BN [Fmm2, #42] | rVV10 (remark: without LO-TO splitting) | maximum zone-center phonon frequency (no LO-TO splitting): 1325 cm-1; vs measured: BN (hexagonal, P63/mmc): highest zone-centre phonon = 1370 cm⁻¹ (Lorentz oscillator parameters from literature infrared data)
Te [P3121], at 1 GPa | LDA (remark: without LO-TO splitting) | maximum zone-center phonon frequency (no LO-TO splitting): 125 cm-1; vs measured: Te (P3221) at ambient pressure: highest zone-centre phonon = 141 cm⁻¹ (Raman at room temperature)
Ca2GeTe2F2 [P-4m2] | HSE06 | calculated Eg^dir: 2.084 eV
Ca3InO [Pm-3m], at 2 GPa | r2SCAN | DOS within ~0.2 eV of EF: 0.654 states/eV per atom | direction-averaged Drude plasma frequency: 3.816 eV | mean ρ0 × λ over crystal directions: 15.38 10⁻¹⁶ Ω m²
InGa2B2Sb5 [R3m, #160] | optB88-vdW (remark: doubtful: it includes the strain energy of another functional's geometry) | ΔEf: 0.28 eV atom⁻¹
Ag3Al [I4/mmm, #139] | PET-OMAD-S (machine-learned potential) | cell volume per atom: 16.2 A^3/atom
YZnGa3 [I4mm, #107] | PBEsol | DOS within ~0.2 eV of EF: 0.207 states/eV per atom | Voigt–Reuss–Hill shear modulus: 10.87 GPa | Young's modulus (Voigt–Reuss–Hill average): 31.23 GPa | elastic stiffness coefficient c11: 89.51 GPa | elastic stiffness coefficient c12: 85.50 GPa | elastic stiffness coefficient c13: 61.06 GPa
Ge3Si6C [Cm, #8], uniaxial [001] strain of -3% | MACE-MPA-0 (machine-learned potential) (remark: without LO-TO splitting) | maximum zone-center phonon frequency (no LO-TO splitting): 499 cm-1